Computed values

r²SCAN gives trigonal ordered Ta0.5Nb0.5N (#156) a heat of formation of -0.9 eV atom⁻¹.
PET-MAD-S 1.6 (machine-learned potential) gives monoclinic ordered Zr0.25Ti0.75Si (#6) (+1.2% biaxial strain in the (100) plane) an atomic volume of 16 Å3/atom.
LDA gives cubic CsI6RbTe (#216) (+3% uniaxial strain along [001]) a strain energy of 1.692 meV atom⁻¹ and a σ (uniaxial, tension positive) of 0.456 GPa.
GGA-PBE gives Ta2O5 (Cmmm) (+1.6% uniaxial strain along [100]) a calculated energy band gap of 2.1 eV. In experiments on unstrained Ta2O5 (phase not stated), the band gap is 4.0 eV (approximate).
r²SCAN gives orthorhombic AlIn2Sb3 (#20) a density of 5.198 g/cm³, a nearest-neighbor distance averaged over all atoms of 2.733 Å, a lattice parameter a of 6.427 Å, a b of 19.25 Å, a cell parameter along the c axis of 6.422 Å and an average distance from the In site to its 4 nearest neighbors of 2.832 Å.
LDA predicts that trigonal Al2ClN (#156) (remark: doubtful: it includes the strain energy of another functional's geometry) has a heat of formation of -1.0 eV atom⁻¹.
GGA-PBE gives hexagonal ordered W0.5Mo0.5S2 (#187) (+2% biaxial strain in the (0001) plane, other dimensions held) a calculated direct band gap of 1.331 eV. In the lab, unstrained W0.5Mo0.5S2 (alloy, P63/mmc) shows a smallest direct gap of 1.85 eV (photoluminescence).
GGA-PBE gives monoclinic CeCo4Si4Y (#12) (+1% biaxial strain in the (001) plane) (remark: doubtful) a mean density of states in a window of roughly ±0.2 eV centred on E_F of 0.883 states/eV per atom.
PBE+D3(BJ) predicts that rhombohedral O3SnZn (#161) (+2% biaxial strain in the (0001) plane) has an atomic volume of 12 Å3/atom.
AM05 gives tetragonal CN2Nb3Ta (#107) (at 6 GPa) an atomic volume of 12 Å3/atom.
HSE06 predicts that tetragonal NNb (#109) has a calculated direct band gap of 1.229 eV.
GGA-PBEsol predicts that trigonal ordered PbGe0.5Si0.5O4 (#156) has an atomic volume of 25 Å3/atom.
r2SCANh predicts that tetragonal O6Pb2SbSc (#139) has a calculated energy band gap of 3.9 eV.
r²SCAN predicts that trigonal ordered Cd0.5Hg0.5Te (#156) (-2% uniaxial strain along [11-20]) has an atomic volume of 35 Å3/atom.
rSCAN gives zinc-blende Si0.5Ge0.5 (#216) a G_Hill of 63.55 GPa, a modulus of elasticity (Hill average) of 152.6 GPa, a C11 of 149.0 GPa, a C12 of 52.89 GPa and a C44 of 76.61 GPa.
r2SCAN+D3(BJ) predicts that zinc-blende CdTe (F-43m) (-1% uniaxial strain along [111]) has an atomic volume of 34 Å3/atom. Measurements on unstrained CdTe (F-43m) find a volume of 34.01 Å³/atom (diffraction).
rVV10 gives CdI2-type Cl2V (remark: not the ground state) a B_0 of 30 GPa. Experiment gives it a bulk modulus of 22.5 GPa.
LDA gives monoclinic ordered Cd0.75Zn0.25S (#8) a lattice parameter a of 13.29 Å, a b of 3.983 Å, a cell parameter along the c axis of 6.941 Å, a density of 4.871 g/cm³, a nearest-neighbor distance averaged over all atoms of 2.399 Å and a ∠(a, c) of the conventional cell of 99.78 degrees.
GGA-PBEsol predicts that HfTi2Si3 (Cmmm) (at 8 GPa) has a largest Ti–ligand distance in the first coordination shell of 2.775 Å and a change in cell volume of -5.221 %.
GGA-PBEsol predicts that K2P4S7 (C2/c) (remark: doubtful) has a directionally averaged hole effective mass (harmonic mean) of 1.568 m₀.
GGA-PBEsol gives hcp Ru (#194) (at 2 GPa) a mean density of states in a window of roughly ±0.2 eV centred on E_F of 0.785 states/eV per atom, an average band velocity magnitude at E_F of 6.641 10⁵ m/s and a melting temperature of 2796 K. Measurements on Ru (P63/mmc) at ambient pressure find a melting point of 2607 K (CRC Handbook value).
MACE-MPA-0+D3(BJ) (machine-learned potential) predicts that tetragonal ordered LiCl0.5I0.5 (#99) has a frequency of the lowest Γ-point optical mode (negative values denote imaginary frequencies) of 112.5 cm-1.
GGA-PBEsol predicts that orthorhombic CoMnNi5Pt (#47) has a calculated energy band gap of 0.0 eV.
PBE+D3(BJ) gives monoclinic S3Sb2 (#12) (-1.5% biaxial strain in the (001) plane) (remark: without LO-TO splitting) a highest optical phonon frequency at Γ of 320 cm-1.
LDA predicts that cubic O3PbSn (#221) (at 5 GPa) has an atomic volume of 13 Å3/atom. As measured, O3PbSn (Fd-3m) at ambient pressure has a volume of 15.39 Å³/atom (diffraction).
GGA-PBE predicts that tetragonal LaNi2S6Y (#123) has a density of 4.853 g/cm³, a nearest-neighbor distance averaged over all atoms of 2.425 Å, a lattice parameter a of 4.491 Å, a cell parameter along the c axis of 9.121 Å and an average distance from the S site to its 2 nearest neighbors of 2.270 Å.
LDA (VWN) predicts that L12 Ni3Pt (remark: doubtful) has an average band velocity magnitude at E_F of 2.294 10⁵ m/s.
SevenNet-l3i5 (machine-learned potential) predicts that trigonal ordered CuS0.5Se0.5 (#156) has an atomic volume of 18 Å3/atom.
GGA-PBEsol predicts that hexagonal CoCu (#187) (-2.4% biaxial strain in the (11-20) plane, other dimensions held) has a net magnetization of 0.8 μB per atom.
MACE-MPA-0+D3(BJ) (machine-learned potential) gives trigonal InN3Sc2 (#164) an atomic volume of 12 Å3/atom.
PET-OMat-S (machine-learned potential) gives trigonal ordered Hg0.25Zn0.75S0.75Se0.25 (#156) (remark: without LO-TO splitting) a highest optical phonon frequency at Γ of 315 cm-1.
GGA-PBE predicts that tetragonal ordered Sn0.125Si0.875 (#121) has a B_0 of 79 GPa.